Computed values

hexagonal CdLa4OS6 (P63mc) by DFT-PBE → volume 23 Å³/atom
tetragonal strontium magnesium tungstate, -0.8% strain applied along the [001] axis by DFT-PBEsol → energy relative to the unstrained cell 0.560 meV/atom, uniaxial stress, positive in tension -1.648 GPa
tetragonal Ti4CN2 (I4/mmm) by PET-MAD-S 1.6 (machine-learned potential) → bulk modulus 203 GPa
Mg2CdCl6 (C2/m) by PBE+D3(BJ) → formation energy -1.7 eV/atom
tetragonal Fe2KAs2 (I4/mmm) by DFT-PBEsol → formation energy -0.3 eV/atom
monoclinic GeSi3C3Sn (Pm), under biaxial strain of -2.4% in the (010) plane by DFT (LDA) → longest distance from Ge to its first shell of neighbours 2.273 Å, strain normal to the (010) plane 1.697 %
vacancy-ordered double perovskite Rb2SnCl6 (Fm-3m) by DFT-PBE → calculated smallest direct gap 2.171 eV [measured: optical gap 4.42 eV (powder, diffuse reflectance)]
rhombohedral AlScN2 (R-3m), ordered, space group R-3m, 12% unlike pairs by rev-vdW-DF2 (remark: doubtful: it includes the strain energy of another functional's geometry) → energy relative to the R-3m order with 25% unlike pairs 2.794 meV/atom
CuPt-ordered Ga2PAs, +1.6% strain applied along the [0001] axis by DFT-PBE → lattice constant a 3.967 Å, lattice constant c 19.80 Å, density 4.529 g/cm³, mean distance to the nearest neighbour 2.424 Å, shortest distance from Ga to its first shell of neighbours 2.408 Å, longest distance from Ga to its first shell of neighbours 2.511 Å
monoclinic Cu4AgCo (Pm) by SevenNet-l3i5 (machine-learned potential) → formation energy 0.1 eV/atom
trigonal InSc2N3 (P-3m1), under biaxial strain of +2% in the (10-10) plane by r2SCAN+D3(BJ) → mean electronic relative permittivity 8.597, long-wavelength refractive index (mean over directions) 2.932
trigonal BSc2N3 (P3m1) by MACE-MPA-0 (machine-learned potential) → formation energy -1.0 eV/atom
hexagonal boron nitride (BN) (P-6m2) by rev-vdW-DF2 → volume 9 Å³/atom [measured: BN (F-43m): volume 5.91 Å³/atom (diffraction)]
orthorhombic V3TaN4 (Pmm2) by DFT-PBEsol → density 8.993 g/cm³, mean distance to the nearest neighbour 2.066 Å, lattice constant a 2.785 Å, lattice constant b 5.382 Å, lattice constant c 4.802 Å, mean distance from the V site to its 6 nearest neighbours 2.079 Å
Hf2TiMoN4 (P4mm), at 3 GPa by DFT-r2SCAN → calculated band gap 0.0 eV
SrPbRu2O6 (I-42m), -1% biaxial strain in the (110) plane by DFT-PBEsol → magnetic moment 0.3 μB/atom
monoclinic AlGa2InO6 (Cm), shear strain of +2.25% between the [001] and [010] directions by DFT-PBE → electron effective mass 0.25 m_e
cubic InCuAuCo (F-43m) by PET-OMat-S (machine-learned potential) (remark: without LO-TO splitting) → highest zone-center phonon 183 cm-1
Hf4S5Se3 (Cm) by SevenNet-0 (machine-learned potential) → formation energy -1.5 eV/atom
monoclinic NiCuCoRh (C2) by DFT-PBE → formation energy 0.1 eV/atom
hexagonal Mo2CrTi3N6 (P-6), +1.5% biaxial (0001) strain at constant perpendicular cell length by DFT-PBEsol → calculated band gap 0.0 eV
orthorhombic Ni3CoHf2Si4 (C222), under biaxial strain of -2.25% in the (100) plane by SevenNet-l3i5 (machine-learned potential) → volume 13 Å³/atom
Hf2Ta2TiSe10 (P3m1), +1.5% biaxial strain in the (0001) plane by optB88-vdW → density of states within about 0.4 eV of the Fermi level 0.355 states/eV per atom
tungsten telluride (WTe2), nanosheet by MS2 → electron affinity 3.6 eV
rhombohedral ZnSnS2 (R-3m) by AM05 (remark: doubtful: it includes the strain energy of another functional's geometry) → formation energy -0.4 eV/atom
zinc-blende GaN (F-43m) by DFT-PBE → formation energy -0.5 eV/atom [measured: GaN (P63mc): formation enthalpy -130 kJ/mol (a quantity whose measured values have been debated)]
WZ aluminium arsenide, +3% biaxial (0001) strain at constant perpendicular cell length by PBE+D2 → energy relative to the unstrained cell 21.40 meV/atom, mean in-plane stress, positive in tension 4.761 GPa
orthorhombic TaScCa2O6 (Pmm2) by DFT (LDA) → formation energy -3.6 eV/atom
tetragonal Ge9Si (I-4m2) by PBE+D3(BJ) → shear modulus (Hill average) 49.75 GPa, Young's modulus (Hill average) 118.1 GPa, elastic constant C11 135.9 GPa, elastic constant C12 13.10 GPa, elastic constant C13 38.89 GPa, elastic constant C33 111.7 GPa
WMo2 (P-3m1) by DFT-r2SCAN → density of states within about 0.2 eV of the Fermi level 0.507 states/eV per atom, mean Fermi velocity 7.916 10⁵ m/s
hexagonal WTaTe4 (P-6m2) by DFT-PBE → density of states within about 0.2 eV of the Fermi level 0.529 states/eV per atom
orthorhombic AlGa2In2N5 (Imm2) by DFT-PBE → lattice constant a 3.325 Å, lattice constant b 3.326 Å, lattice constant c 23.72 Å, density 5.902 g/cm³, mean distance to the nearest neighbour 2.021 Å